hybrid DFT (HSE06) predicts that RuBiO3 (space group R3m) has a maximum atom-resolved spin moment of 0.789 μ_B. SevenNet-0 (machine-learned potential) gives Ir2FeMnLaAs12 (space group P-1) a volume of 18.2 Å³/atom. DFT (LDA) gives Hf2RuNiSi2 (space group R-3m) a formation energy from the elements of -0.41 eV per atom. DFT-PBE predicts that TaScMg2O6 (space group Pmm2) has a mass density of 4.361 g/cm3, a mean distance to the closest neighbouring atom of 1.927 Å, an a-axis lattice constant of 3.735 Å, a lattice parameter b of 7.728 Å, a cell length c of 4.888 Å and an average nearest-neighbor distance at the 12-coordinate Mg site of 2.765 Å. revPBE+D3 gives ZnTe (space group P6_3mc) a me* of 0.10 m0. Experimentally, ZnTe (F-43m) has an electron mass of 0.13 m_e. DFT-PBE gives Co3RuSi4 (space group R3) (+1.5% biaxial strain in the (0001) plane, other dimensions held) a mean distance to the closest neighbouring atom of 2.334 Å, a shortest Ru–neighbor distance in the first coordination shell of 2.381 Å and a maximum first-shell Ru–neighbour separation r_max of 2.842 Å. DFT-PBE gives α-TeO2 (-0.8% biaxial strain in the (001) plane) a volume of 15.5 Å³/atom. Measurements on unstrained TeO2 (P41212) find a volume of 14.70 Å³/atom (diffraction). RPBE predicts that NbCr3Ta2C6 (space group Pmmm) has a magnetic moment of 0.52 μB/atom. DFT-PBEsol gives L12 PtFe3 a θD from elastic constants of 318.1 K. MACE-MPA-0 (machine-learned potential) predicts that AuFeNdSi3 (space group P-6m2) has a volume of 16.5 Å³/atom. MACE-MPA-0 (machine-learned potential) predicts that Mg5STe4 (space group R3m) (remark: without LO-TO splitting) has a top zone-centre optical mode of 342 1/cm. LAK predicts that MoTi (space group R-3m) (remark: doubtful: it includes the strain energy of another functional's geometry) has a formation energy from the elements of 0.25 eV per atom. DFT-PBEsol gives ordered Sn0.75Ge0.25Te (space group R3m) (remark: doubtful: the gap is so narrow that the bands may be crossed or inverted) a computed band gap of 0.08 eV. DFT (LDA) gives SnGe (space group F-43m) (remark: doubtful: it includes the strain energy of another functional's geometry) a relative total energy (R-3m phase taken as zero) of -80.08 meV per atom. PET-OMat-S (machine-learned potential) predicts that Al2CoLa (space group Cmmm) has a lowest ω_opt(Γ) (< 0 if imaginary) of 54.99 1/cm. PET-OMat-S (machine-learned potential) predicts that Nb3TiC2N2 (space group R3m) has a bulk modulus B0 of 275 GPa. DFT-PBEsol predicts that TaBiSr2O6 (space group Pmm2) (remark: doubtful: it includes the strain energy of another functional's geometry) has a formation energy from the elements of -2.44 eV per atom. BKS (force field) predicts that stishovite (SiO2) has a relative total energy (C2/c phase taken as zero) of -98.00 meV per atom. DFT-PBEsol gives Bi2GaTl (space group P4/mmm) a mass density of 10.50 g/cm3, a mean distance to the closest neighbouring atom of 3.219 Å, an a-axis lattice constant of 3.579 Å, a cell length c of 8.545 Å and an average nearest-neighbor distance at the 10-coordinate Ga site of 3.210 Å. DFT-PBEsol gives Co5Ir3 (space group Fmm2) (-3.6% biaxial strain in the (100) plane, other dimensions held) (remark: doubtful) a magnetic moment of 0.84 μB/atom. DFT (LDA) gives ZnCdSeTe (space group R3m) (-1.2% biaxial strain in the (10-10) plane) a lowest ω_opt(Γ) (< 0 if imaginary) of 31.29 1/cm. DFT-PBEsol gives PdPtFe2 (space group Cmmm) (on the lattice of Fe2PtNi) a magnetic moment of 1.54 μB/atom. DFT-PBE predicts that FePt3Ni2 (space group Pmmm) (+1.5% biaxial strain in the (001) plane, other dimensions held) has a magnetic moment of 0.92 μB/atom. revPBE gives gamma-Fe (remark: not the ground state) a near-Fermi-level density of states (DOS, window half-width ≈ 0.2 eV) of 1.575 states/eV per atom, a Fermi-surface average of vF of 3.447 10⁵ m/s, a near-EF spin polarization of 28.09 % and a maximum atom-resolved spin moment of 1.260 μ_B. As measured, it has an ordered moment of 0.7 μB (fcc, for Fe, metastable fcc phase). DFT (LDA) gives K2PdCl4 (space group P4/mmm) (+1.5% biaxial strain in the (001) plane) a lowest ω_opt(Γ) (< 0 if imaginary) of 91.59 1/cm. DFT-PBEsol gives Sn3In7Pd2 (space group P3m1) a mass density of 7.663 g/cm3, a mean distance to the closest neighbouring atom of 2.839 Å, an a-axis lattice constant of 4.439 Å, a cell length c of 17.43 Å and a first-shell ⟨d⟩ at the In site of 3.429 Å. LDA (VWN) gives AlRe3 (space group Cmcm) a computed band gap of 0.00 eV. DFT-PBEsol predicts that 4H-SiC (space group P6_3mc) (started as P63mc (form 2)) has a volume of 10.4 Å³/atom. When SiC (R3m) is measured, the volume is 10.33 Å³/atom (diffraction). DFT-PBEsol gives CaF2 (space group P4/mmm) a formation energy from the elements of -3.73 eV per atom. As measured, CaF2 (fluorite, Fm-3m) has a formation enthalpy of -1215 kJ/mol, or -4.198 eV/atom (298 K). DFT (r2SCAN) predicts that Ga2Ni2ZrSr (space group Imm2) (at 0.5 GPa) has a near-Fermi-level density of states (DOS, window half-width ≈ 0.2 eV) of 0.691 states/eV per atom. DFT-PBEsol predicts that ordered Mg0.5Zn0.5Se (space group R3m) has a bulk modulus B0 of 55 GPa. HSE06@PBE gives H2CdO2 (space group P-3m1) (-1% uniaxial strain along [0001]) a computed band gap of 3.20 eV. In experiments on H2CdO2 (P-3m1), the band gap is 4.45 eV (nanostructure, 40 nm, optical absorption).